[DFT-r2SCAN] MgBeSiO4 (space group Pc): volume = 10.4 Å3/atom
[DFT-r2SCAN] C54 TiSi2 (space group Fddd): volume = 14.0 Å3/atom; vs experimental value: volume 14.14 Å³/atom (diffraction)
[DFT-r2SCAN] ScTiSi (space group P4/nmm): volume = 18.2 Å3/atom
[DFT-r2SCAN] iron nickel nitride (Fe6Ni2N) (space group P4/mmm): volume = 11.3 Å3/atom